{"compound": "LaGeSn", "space_group": "I-4m2", "method": "DFT-LDA", "volume [Å^3/atom]": 25.8}
{"compound": "AlC₂Ta₃ MAX phase", "method": "r2SCAN meta-GGA", "volume [Å^3/atom]": 13.2, "measured": "volume 13.18 Å³/atom (293 K, diffraction)"}
{"compound": "CsInOS", "space_group": "Pmm2", "system": "at 4.5 GPa", "method": "MACE-MPA-0 (machine-learned potential)", "volume [Å^3/atom]": 25.4}
{"compound": "BeNiO₂ (beryllium nickel oxide)", "space_group": "P3m1", "method": "SevenNet-0 (machine-learned potential)", "volume [Å^3/atom]": 9.2}
{"compound": "YGa₂AlP₄ (yttrium gallium aluminum phosphide)", "space_group": "Pm", "method": "GGA-PBEsol", "volume [Å^3/atom]": 22.6}
{"compound": "CsCl-type CsF", "space_group": "Pm-3m", "method": "MACE-MPA-0 (machine-learned potential)", "volume [Å^3/atom]": 25.2, "measured": "CsF (Fm-3m): volume 27.11 Å³/atom (diffraction)"}
{"compound": "ThCo2Ge2", "space_group": "P4/nmm", "system": "no spin", "method": "GGA-PBEsol", "volume [Å^3/atom]": 16.0}
{"compound": "intermetallic Mg₂Dy", "space_group": "P6₃/mmc", "method": "MACE-MPA-0 (machine-learned potential)", "volume [Å^3/atom]": 26.4}
{"compound": "AgAuSb₂", "space_group": "Cmmm", "method": "DFT-LDA", "volume [Å^3/atom]": 21.5}
{"compound": "hexagonal tantalum diboride", "system": "biaxially strained by +0.75% in the (0001) plane", "method": "PET-OMat-S (machine-learned potential)", "volume [Å^3/atom]": 9.3, "measured": "unstrained TaB2 (P6/mmm): volume 8.93 Å³/atom (diffraction)"}
{"compound": "V2WNb2C5", "space_group": "R-3m", "system": "-2% biaxial strain in the (0001) plane", "method": "PET-OMAD-S (machine-learned potential)", "volume [Å^3/atom]": 9.7}
{"compound": "SrPb3", "space_group": "Pm-3m", "system": "+3% biaxial strain in the (111) plane", "method": "PET-OMAD-S (machine-learned potential)", "volume [Å^3/atom]": 31.4, "measured": "unstrained SrPb3 (P4/mmm): volume 30.84 Å³/atom (diffraction)"}
{"compound": "B1 indium phosphide", "method": "GGA-PBEsol", "volume [Å^3/atom]": 20.3, "measured": "InP (F-43m): volume 25.03 Å³/atom (diffraction)"}
{"compound": "CsCl-type MgSc", "method": "GGA-PBE", "volume [Å^3/atom]": 23.3}
{"compound": "GeInSb₃SnTe₈", "space_group": "Pm", "method": "GGA-PBEsol", "volume [Å^3/atom]": 29.5}
{"compound": "CaPd₂As₂ (calcium palladium arsenide)", "space_group": "I4/mmm", "method": "SevenNet-l3i5 (machine-learned potential)", "volume [Å^3/atom]": 19.5}